Computed values

1. CdTe doped to 10^15.8 cm⁻³ with arsenic and grown at 1000 °C with the anion chemical potential a fraction 0.3 of the way from the anion-poor to the anion-rich limit: VASP (PBEsol with hybrid band edges) log10 of the holes per cm³ 16.89, log10 of the compensating charge per cm³ 16.28, supersaturation -1.20 eV
2. (001) CsCu4Se3 surface [P4/mmm]: DFT (PBE) work function 1.53 eV
3. PbZrSi2O8 [P2/c]: r2SCAN+rVV10 formation energy -2.40 eV/atom
4. −2%-strained GaAs with one Tl atom knocked off its site: PBEsol Born-Oppenheimer dynamics displacement threshold 8.71 eV
5. Tl2TiF6 [P-3m1]: PBE0 volume 17.2 Å³/atom
6. CsKMg2F6 [P-6m2]: HSE06 hybrid DFT calculated least direct gap 8.79 eV
7. Ti2Hg4N [P-3m1]: r2SCAN meta-GGA magnetic moment 0.00 μB/atom
8. LiTi2S4 [P3m1]: vdW-DF-cx formation energy -1.48 eV/atom
9. Hf6SiBr12 [R-3]: r2SCAN+rVV10 magnetic moment 0.00 μB/atom
10. (001) LaZrSn surface [I4/mmm]: PET-MAD, on structures that it relaxed and DFT didn't (remark: on (001), nearest to La) energy of NH3's fragments side by side by a learned potential, which relaxed the structures -0.52 eV
11. HgBe2F6 [C2/c]: r2SCAN+rVV10 magnetic moment 0.00 μB/atom
12. CsRh2BiSb [I4mm]: DFT (PBE) density 7.56 g/cm³, energy above competing phases -4 meV/atom, cohesive energy 3.84 eV/atom, states at Fermi level 0.36 per eV per atom
13. (10-12) AcPtSn surface [P63/mmc]: r2SCAN+rVV10 work function 3.76 eV
14. GaSb doped to 10^18.82 cm⁻³ with cadmium and grown at 550 °C with the anion chemical potential a fraction 0.6 of the way from the anion-poor to the anion-rich limit: our DFT code (r2SCAN) log10 of the holes per cm³ 18.83, acceptor level 0.0120 eV, supersaturation -0.457 eV
15. tantalum trioxide (TaO3) [Pm-3m]: r2SCAN meta-GGA density 6.28 g/cm³, cohesive energy 6.52 eV/atom, states at Fermi level 0.394 per eV per atom
16. Y3Ni [Pnma], without spin polarization: r2SCAN meta-GGA volume 26.5 Å³/atom
17. CsSrH3 [Pm-3m]: r2SCAN with spin-orbit coupling, ΔSCF scaled to measurement energy of Bi³⁺'s A band in absorption 2.64 eV
18. aluminum nitride (AlN) [Aem2]: r2SCAN meta-GGA density 3.08 g/cm³, energy above competing phases 150 meV/atom, cohesive energy 5.67 eV/atom [expt.: AlN (P63mc): cohesive energy 5.76 eV per atom (heats of formation); AlN (wurtzite, P63mc): density 3230 kg/m³ (300 K)]
19. Re47Pb [P-62m]: r2SCAN meta-GGA calculated band gap 0.00 eV
20. Zr3Si5 contact to 2.5 × 10²⁰ cm⁻³ doped Si with 3/3 monolayer of Ga in atomic plane 1: our DFT code (LDA) work of separation 3.00 J/m², Fermi level's depth in the slab's own bands 0.00 eV, log10 of the n-type contact resistivity -9.05 Ω cm², log10 of the p-type contact resistivity -8.89 Ω cm²
21. TON-type SiO2 at 298 K and 8 bar, 10% CF4 in N2, emptied to 0.02 bar: VASP (rev-vdW-DF2) working capacity 0.360 mmol/g
22. Ge2SeS [P21/m]: HSE06 hybrid DFT calculated band gap 1.53 eV [expt.: Ge2SeS (alloy, Pnma): band gap 1.38 eV (polarised absorption and photoreflectance)]
23. PrCuGa3 [I4mm]: r2SCAN meta-GGA (remark: 4f moments left out) magnetic moment 0.00 μB/atom
24. YMgPb [I4/mmm]: DFT (PBE) density 6.63 g/cm³, energy above competing phases -78 meV/atom, cohesive energy 3.32 eV/atom, states at Fermi level 0.35 per eV per atom
25. Ge:Ga ([Ga] = 10^19.95 cm⁻³) grown at 600 °C: HSE (25% exact exchange in Si, 33% in Ge) acceptor level 0.00983 eV
26. TlSn2I5 [I4/mcm]: a learned potential, harmonic, on a structure that the potential relaxed and DFT didn't lowest optical phonon at Γ (negative if imaginary) by a learned potential -22 cm⁻¹, highest phonon at Γ without the LO shift by a learned potential 141 cm⁻¹, lowest phonon among the waves that double the cell (negative if imaginary) by a learned potential -21 cm⁻¹, most imaginary phonon (negative, or 0 if there is none) by a learned potential -22 cm⁻¹, top of the phonon spectrum by a learned potential 152 cm⁻¹
27. 1T-titanium diselenide: rev-vdW-DF2 volume 21.4 Å³/atom [expt.: volume 21.80 Å³/atom (diffraction)]
28. SnO doped to 10^18.3 cm⁻³ with thallium and grown at 610 °C with the anion chemical potential a fraction 1 of the way from the anion-poor to the anion-rich limit: HSE (33% exact exchange) defect energies in mass action log10 of the holes per cm³ 18.23, log10 of the compensating charge per cm³ 14.12, log10 of the solubility per cm³ 19.22, supersaturation -0.211 eV
29. (001) BaTh4Co4 surface [Pmmn], without spin polarization: r2SCAN+rVV10 surface energy 0.40 J/m2
30. lanthanum nickel carbide (LaNiC2) [Amm2]: r2SCAN meta-GGA magnetic moment 0.00 μB/atom
31. ThZnPN [P3m1]: HSE06+D3 volume 17.7 Å³/atom
32. CuTaF6 [P312]: r2SCAN meta-GGA formation energy -2.90 eV/atom